{"compound": "Ga2PAs", "space_group": "P-4m2", "observed": "Ga2PAs (alloy, F-43m): band gap = 2.0 eV (300 K)", "method": "GW (G0W0 from PBE)", "calculated band gap [eV]": 1.8}
{"compound": "HfNiSi", "space_group": "F-43m", "method": "GW (G0W0 from PBE)", "calculated band gap [eV]": 1.3}
{"compound": "Sn3GeSi2N8", "space_group": "Imm2", "system": "+3.38% shear strain between [001] and [010]", "method": "HSE06@PBE", "calculated band gap [eV]": 2.0}
{"compound": "Mg3NF3", "space_group": "Pm-3m", "method": "HSE06@PBE", "calculated band gap [eV]": 5.2}
{"compound": "Be1 S2 Zn1", "space_group": "P3m1, no. 156", "method": "GW (G0W0 from PBE)", "calculated band gap [eV]": 4.4}
{"compound": "Fe3PtNi4", "space_group": "P4/mmm", "method": "DFT-PBEsol", "calculated band gap [eV]": 0.0}
{"compound": "LaY2ScO6", "space_group": "R3", "method": "DFT-PBE", "calculated band gap [eV]": 4.3}
{"compound": "Bi1 S1 Sb1 Te2", "system": "free-standing 2D crystal", "method": "DFT-PBE", "calculated band gap [eV]": 0.8}
{"compound": "alpha-tin monosulfide", "observed": "band gap = 1.1 eV (herzenbergite, indirect)", "method": "HSE03", "remark": "doubtful: the k-points may have missed a band edge, or a crossing of bands", "calculated band gap [eV]": 1.2}
{"compound": "hexagonal zinc sulfide", "system": "initial structure: wurtzite", "observed": "band gap = 3.91 eV (2H, 2 K, gap at Gamma)", "method": "HSE06@PBE", "calculated band gap [eV]": 3.5}
{"compound": "Fe1 Nb1 O6 Pb2", "space_group": "Fm-3m, no. 225", "system": "↑↓↑↓ spin stacking of (111) planes", "observed": "PbFe0.5Nb0.5O3 (perovskite, Cm): band gap = 2.55 eV (powder, UV-Vis spectroscopy)", "method": "DFT-PBEsol", "remark": "doubtful", "calculated band gap [eV]": 0.7}
{"compound": "Co3 Ge1 S2 Sn1", "space_group": "R-3m, no. 166", "system": "moments aligned ferromagnetically", "method": "DFT-r2SCAN", "calculated band gap [eV]": 0.0}
{"compound": "Hg1 I4 Na2", "space_group": "I-4, no. 82", "system": "ε_biax = +2% in the (001) plane, all other strains zero", "method": "HSE06@PBE", "calculated band gap [eV]": 3.2}
{"compound": "Cd3ZnSSe3", "space_group": "Cm", "system": "+3% biaxial strain in the (001) plane, other dimensions held", "method": "HSE06@PBE", "calculated band gap [eV]": 1.4}
{"compound": "ordered GaTe0.25Se0.25S0.5", "space_group": "P3m1, no. 156", "system": "ε_biax = +1.6% in the (0001) plane, all other strains zero", "method": "HSE06@PBE", "calculated band gap [eV]": 0.8}
{"compound": "Al1 In1 Te3", "space_group": "P63/mmc, no. 194", "system": "under 2 GPa pressure", "method": "DFT-PBE", "calculated band gap [eV]": 0.0}
{"compound": "ordered Sc0.5Al0.5N", "space_group": "P3m1, no. 156", "system": "(0001) biaxial strain, ε = -3%", "method": "DFT-r2SCAN", "calculated band gap [eV]": 3.2}
{"compound": "RuCuAl4", "space_group": "P4/mmm", "system": "+2% biaxial strain in the (001) plane, other dimensions held", "method": "DFT-r2SCAN", "calculated band gap [eV]": 0.0}
{"compound": "sodium bifluoride", "space_group": "R-3m, no. 166", "system": "under uniaxial strain of -3.6% in the [0001] direction, other dimensions fixed", "method": "DFT-r2SCAN", "calculated band gap [eV]": 8.0}
{"compound": "C1 N1 Nb1 V1", "space_group": "P3m1, no. 156", "system": "(0001) biaxial strain, ε = +1.5%", "method": "DFT (LDA)", "calculated band gap [eV]": 0.0}
{"compound": "AuScZn2", "space_group": "Fm-3m", "system": "on the lattice of AuAgZn2", "method": "PBE+SOC", "calculated band gap [eV]": 0.0}
{"compound": "ordered MgGe0.5Si0.5N2", "space_group": "Pc, no. 7", "system": "+1.5% strain applied along the [001] axis", "method": "DFT-PBE", "calculated band gap [eV]": 3.1}
{"compound": "ordered Mg0.8Cd0.2O", "space_group": "Immm, no. 71", "system": "under 8 GPa pressure", "method": "mBJ", "calculated band gap [eV]": 4.3}
{"compound": "Al5 As1 Ga1 N5", "space_group": "P3m1, no. 156", "method": "TPSS", "calculated band gap [eV]": 0.0}
{"compound": "CdI2-type magnesium iodide", "system": "(0001) biaxial strain, ε = +0.8%", "method": "GW (G0W0 from PBE)", "calculated band gap [eV]": 5.2}
{"compound": "K2As2SnS6", "space_group": "P-3", "system": "+1.5% uniaxial strain along [11-20], other dimensions held", "observed": "unstrained K2As2SnS6 (P-3): band gap = 1.89 eV (powder, diffuse reflectance)", "method": "HSE03", "calculated band gap [eV]": 1.8}
{"compound": "ordered GaSe0.5S0.5", "space_group": "P-6m2, no. 187", "method": "r2SCAN+rVV10", "calculated band gap [eV]": 1.5}
{"compound": "NaCl-type cesium chloride", "observed": "CsCl (Pm-3m): band gap = 8.3 eV", "method": "HSE06@PBE", "calculated band gap [eV]": 6.2}
{"compound": "barium titanate", "space_group": "Pm-3m, no. 221", "system": "lattice parameters set to PbTiO3 values", "observed": "unstrained BaTiO3 (Pm-3m): band gap = 3.41 eV (thermal gap from high-temperature equilibrium conductivity (above 600 C), conductivity minimum vs PO2)", "method": "GW (G0W0 from PBE)", "calculated band gap [eV]": 3.2}
{"compound": "nitinol", "space_group": "P-6m2, no. 187", "system": "lattice parameters set to TiCu values", "observed": "unstrained TiNi (austenite, Pm-3m): band gap = 0 eV (metallic, no gap)", "method": "DFT-PBEsol", "calculated band gap [eV]": 0.0}
{"compound": "ordered ZrGe0.5Si0.5O4", "space_group": "I-4, no. 82", "system": "-3.6% strain applied along the [001] axis", "method": "DFT-PBE", "calculated band gap [eV]": 4.1}
{"compound": "ordered Sc0.75Ga0.25N", "space_group": "P3m1, no. 156", "system": "lattice parameters set to In3GaN4 values", "method": "DFT-r2SCAN", "calculated band gap [eV]": 2.6}